{"compound": "chalcopyrite CuBSe2", "space_group": "I-42d", "system": "+1% equibiaxial strain in (001)", "method": "r²SCAN+D3(BJ)", "ε_s": 10}
{"compound": "In6PAs5", "space_group": "P3m1", "method": "r2SCAN meta-GGA", "remark": "doubtful: the gap is so narrow that the bands may be inverted", "harmonic average of the effective mass of holes over crystal directions [m_0]": 0.060}
{"compound": "TiTa2CN2", "space_group": "P3m1", "method": "mBEEF", "density of states N(E) averaged over approximately E_F ± 0.2 eV [states/eV per atom]": 0.439, "near-E_F spin polarization [%]": 20.44, "largest single-site spin moment (m_max) [μ_B]": 0.537}
{"compound": "Zr2MoRu", "space_group": "Fm-3m", "method": "DFT-LDA", "formation enthalpy [eV per atom]": -0.3}
{"compound": "Ge4AsP3", "space_group": "I4mm", "system": "at 6 GPa", "method": "r2SCAN meta-GGA", "lattice parameter a [Å]": 4.979, "lattice constant c [Å]": 11.18, "crystallographic density D_x [g/cm^3]": 5.495, "average distance from each atom to its closest neighbor [Å]": 2.368, "smallest first-neighbour distance of arsenic [Å]": 2.433, "longest As–X distance (X = first-shell neighbor) [Å]": 2.537}
{"compound": "chalcopyrite CuInTe2", "system": "-0.5% equibiaxial strain in (110)", "method": "DFT (PBEsol)", "average volume per atom [Å^3/atom]": 29, "measured": "unstrained CuInTe2 (I-42d): volume = 29.33 Å³/atom (diffraction)"}
{"compound": "ordered InP0.2As0.8", "space_group": "I-4m2", "method": "r2SCAN meta-GGA", "lowest zone-centre optic mode frequency (negative when imaginary) [cm-1]": 45.22}
{"compound": "RbGaGe", "space_group": "P63/mmc", "method": "HSE06 hybrid DFT", "computed E_g (direct) [eV]": 0.760}
{"compound": "CaZrGeO5", "space_group": "C2/c", "system": "-1.6% equibiaxial strain in (001)", "method": "rigid-ion Morse (force field)", "energy relative to the unstrained structure [meV per atom]": 5.061, "⟨σ_∥⟩ (tension positive) [GPa]": -3.777}
{"compound": "GaAl2As3", "space_group": "Cmc21", "system": "on the lattice of GaAl2P3", "method": "r²SCAN+D3(BJ)-ATM", "computed electronic band gap [eV]": 1.8}
{"compound": "Cs2RbMg3H9", "space_group": "R-3m", "system": "-3% uniaxial strain along [11-20]", "method": "r2SCAN meta-GGA", "lowest zone-centre optic mode frequency (negative when imaginary) [cm-1]": 57.48}
{"compound": "Ga3Al2P2Bi3", "space_group": "R3m", "method": "HSE06 hybrid DFT", "remark": "doubtful: it includes the strain energy of another functional's geometry", "formation enthalpy [eV per atom]": -0.2}
{"compound": "K3CuC4N4", "space_group": "R3c", "method": "M06-SX", "computed electronic band gap [eV]": 5.9}
{"compound": "In2Al4As3PSb2", "space_group": "C2", "method": "HSE06 hybrid DFT", "crystallographic density D_x [g/cm^3]": 4.428, "average distance from each atom to its closest neighbor [Å]": 2.514, "lattice parameter a [Å]": 5.934, "b-axis length [Å]": 17.82, "lattice constant c [Å]": 5.934, "lattice parameter β (conventional cell) [°]": 90.34}
{"compound": "MgTi2Cu3", "space_group": "P4/mmm", "method": "r2SCAN meta-GGA", "remark": "without LO-TO splitting", "ω_max(Γ) [cm-1]": 262}
{"compound": "YNiMnZn", "space_group": "R3m", "method": "DFT (PBEsol)", "stiffness matrix element C12 [GPa]": 74.98, "stiffness matrix element C13 [GPa]": 47.39, "stiffness matrix element C33 [GPa]": 109.8, "stiffness matrix element C44 [GPa]": 28.30, "largest single-site spin moment (m_max) [μ_B]": 3.036, "ν (Hill average)": 0.311}
{"compound": "ordered Zr0.5Ti0.5Ge0.5Si1.5", "space_group": "C2", "method": "DFT (PBEsol)", "electron-phonon resistivity at 300 K [uOhm cm]": 14}
{"compound": "ordered Mg0.5Zn0.5La", "space_group": "P4/mmm", "method": "DFT (PBEsol)", "formation enthalpy [eV per atom]": -0.2}
{"compound": "FeNiP", "space_group": "P-62m", "system": "+5.4% shear strain between [11-20] and [0001]", "method": "r2SCAN meta-GGA", "density of states N(E) averaged over approximately E_F ± 0.2 eV [states/eV per atom]": 0.617, "near-E_F spin polarization [%]": -32.67, "largest single-site spin moment (m_max) [μ_B]": 2.381, "energy relative to the unstrained structure [meV per atom]": 8.923, "shearing stress (τ) [GPa]": 4.792}
{"compound": "BeHg4S4Te", "space_group": "R3m", "method": "vdW-DF3-opt2", "formation enthalpy [eV per atom]": -0.2}
{"compound": "L12 Ni3Co", "space_group": "Pm-3m", "method": "PBEsol+SOC", "density of states N(E) averaged over approximately E_F ± 0.2 eV [states/eV per atom]": 1.557, "largest single-site spin moment (m_max) [μ_B]": 1.684, "magnitude of the largest atomic orbital magnetic moment [μ_B]": 0.101, "measured": "Ni3Co (Fm-3m): ordered moment = 1.9 μB (for Co, neutron diffraction)"}
{"compound": "ZrC", "space_group": "P6/mmm", "method": "HSE06 hybrid DFT", "computed electronic band gap [eV]": 0.0}
{"compound": "YNiAl", "space_group": "P-62m", "method": "SevenNet-0 (machine-learned potential)", "formation enthalpy [eV per atom]": -0.6}
{"compound": "Nb2Pt", "space_group": "I4/mcm", "system": "+1.6% biaxial strain in (001), no Poisson relaxation", "method": "r2SCAN meta-GGA", "average distance from each atom to its closest neighbor [Å]": 2.723, "smallest first-neighbour distance of niobium [Å]": 2.783, "longest Nb–X distance (X = first-shell neighbor) [Å]": 2.821}